Simulation summary

crystal	space group	case	method	remark	work function φ [eV]	expt.
PdNiSi	P-62m	(10-10) surface, 10.7 Å film	GGA-PBEsol	-	4.67	-
orthorhombic PtSi	Pnma	(010) surface, 7.2 Å film	RPBE	-	4.81	PtSi (Pnma): work function = 5.4 eV (approximate mid-value of reported values)
AgAl₃ (001) surface	C2/m	14.9 Å thin film	vdW-DF-cx	-	4.11	-
Ta₂PdSe₆	C2/m	two-dimensional structure, 2 monolayers	rev-vdW-DF2	-	5.29	-
InCu3O2	P2	(100) surface, 13.7 Å film	PBE+U	-	3.90	-
SrSi₂ (112̄0) surface	P3̄m1	7.9 Å thin film	vdW-DF-cx	-	3.27	-
L12 MnNi₃ (111) surface	-	6.1 Å thin film	GGA-PBEsol	-	4.95	-
AuCuSn₂ (010) surface	Pnnm	10.8 Å thin film	LDA	-	4.64	-
RuNiGe₂ (010) surface	Pmn2₁	5.6 Å thin film	MS2	-	4.69	-
D022 TaAl₃ (100) surface	I4/mmm	5.8 Å thin film	GGA-PBE	-	4.38	TaAl3 (phase not stated): work function = 3 eV (1500 K, approximate)
Ni2GeSi	P21	(100) surface, 9.3 Å film	GGA-PBE	-	4.56	-
Hf₄NiP (101) surface	P4/mcc	8.0 Å thin film	optB86b-vdW	-	3.79	-
dhcp Co (0001) surface	P6₃/mmc	14.1 Å thin film	GGA-PBE	-	4.93	Co (hcp, P63/mmc): work function = 5.1 eV ((0001) face, 300 K, photoemission)
hexagonal Na₃Bi (101̄0) surface	P6₃/mmc	9.4 Å thin film	LAK	-	3.10	-
CrB (001) surface	Cmcm	4.4 Å thin film	GGA-PBE	doubtful	4.56	CrB (Cmcm): work function = 3.03 eV (298 K)
B1 HfC (001) surface	-	7.0 Å thin film	RPBE	-	3.53	HfC (Fm-3m): work function = 4.63 eV
MoSn₂S₆	C2/m	two-dimensional structure, 2 monolayers	vdW-DF	doubtful: the cells may differ in a second way, such as a distortion that only some of them made, so their differences needn't come from the stated change	5.91	-
FeTeS (100) surface	Pmn2₁	5.4 Å thin film	GGA-PBE	doubtful	4.65	-
TiGeSi (010) surface	Fdd2	4.3 Å thin film	GGA-PBE	-	4.04	-
NiCuSe₂S₂ (110) surface	P2/m	5.8 Å thin film	GGA-PBEsol	-	5.08	-
TiSnSSe₃	-	two-dimensional structure	GGA-PBEsol	doubtful	5.82	-
HfZrN₂ (110) surface	P4/mmm	6.8 Å thin film	GGA-PBE	-	2.13	-
TiNbSi₂ (010) surface	Cmmm	9.0 Å thin film	GGA-PBEsol	-	3.87	-
Cu3SbSe4	I-42m	(100) surface, 14.1 Å film	WC	doubtful: the cell's symmetry or starting geometry may have kept it from a lower structure	5.34	-